Task: estimate the DFT (r2SCAN) result for Ca3Pd2Ge7 (Cmmm).
Answer: electrons per atom (filled shells, Pd 4d) 9.3, band centre from the Fermi level (filled shells, Pd 4d) -3.96 eV, electrons per atom (filled shells, Ge 4s) 1.6, band centre from the Fermi level (filled shells, Ge 4s) -8.33 eV, electrons per atom (filled shells, Ge 4p) 2.9 and band centre from the Fermi level (filled shells, Ge 4p) -3.03 eV

Task: estimate the r2SCAN+rVV10 result for BaBiSe3 (P212121).
Answer: electrons per atom (filled shells, Ba 5p) 6.0, band centre from the valence band top (filled shells, Ba 5p) -12.35 eV, electrons per atom (filled shells, Bi 6s) 1.9, band centre from the valence band top (filled shells, Bi 6s) -10.45 eV, electrons per atom (filled shells, Bi 6p) 2.3 and electrons per atom (filled shells, Se 4p) 4.8

Q: What does DFT (r2SCAN) give for calcium pyroselenite (CaSe2O5) (Pbca)?
A: The volume is 15.1 Å³/atom.
When CaSe2O5 (Pbca) is measured, the volume is 14.98 Å³/atom (diffraction).

Q: What does DFT (r2SCAN) give for D022 tantalum trialuminide?
A: The shear modulus is 115 GPa, the Young's modulus is 272 GPa, the Poisson ratio is 0.18, the density is 6.95 g/cm³, the hydrostatic bulk modulus is 143 GPa and the universal anisotropy index is 0.18.
Experimentally, it has a density of 6.9 g/cm³.

Task: estimate the DFT (r2SCAN) result for ScNbCo (C2/m).
Answer: resistivity times mean free path along worst axis 27.9 ×10⁻¹⁶ Ω m²

Q: What does DFT (r2SCAN) give for Y2Rh2Cu (C2/c)?
A: The calculated band gap is 0.00 eV.

Q: What does hybrid DFT (HSE06) give for Hf2ON2 (P1)?
A: The calculated least direct gap is 3.16 eV, the calculated band gap with spin-orbit coupling is 3.15 eV and the calculated least direct gap with spin-orbit coupling is 3.16 eV.

Q: What does r2SCAN+U+rVV10 give for TlIn2CrBr6 (P21/c)?
A: The site moments (Cr) is 2.93 μB.

Task: estimate the r2SCAN+rVV10 result for CsSm2Ag3Te5 (Cmcm).
Answer: energy of formation -1.07 eV/atom

Q: What does DFT (r2SCAN) give for Ca3Pt4Zn7 (C2/m)?
A: The mean Bader charge (Ca) is 1.42 e, the mean Bader charge (Pt) is -1.38 e and the mean Bader charge (Zn) is 0.18 e.

Q: What does DFT (r2SCAN) give for LiPdF6 (R-3)?
A: The states at the Fermi level is 0.63 per eV per atom.

Task: estimate the DFT (r2SCAN) result for ScZr5Au6 (Cm).
Answer: states at the Fermi level per eV per atom of its element (Sc 3d) 0.53, states at the Fermi level per eV per atom of its element (Zr 4d) 0.89 and states at the Fermi level per eV per atom of its element (Au 5d) 0.093

Task: estimate the hybrid DFT (HSE06) result for Ca5VN5 (Pbcm).
Answer: calculated band gap 2.79 eV

Task: estimate the DFT (r2SCAN) result for SrNi2Pt3 (P6/mmm).
Answer: states at the Fermi level 0.59 per eV per atom

Task: estimate the DFT (r2SCAN) result for YNiCuSn2 (I-4m2).
Answer: states at the Fermi level 0.39 per eV per atom

Task: estimate the DFT (r2SCAN) result for K6HF5 (C2/m).
Answer: energy above hull 2 meV/atom, cohesive energy 3.47 eV/atom and density 2.38 g/cm³